CdAu2F8 (P4/mcc): calculated and measured properties

### Volume
| source | value | notes |
|---|---|---|
| DFT (r2SCAN) | 15.53 Å³/atom | calculated |
| experiment | 15.55 Å³/atom | diffraction |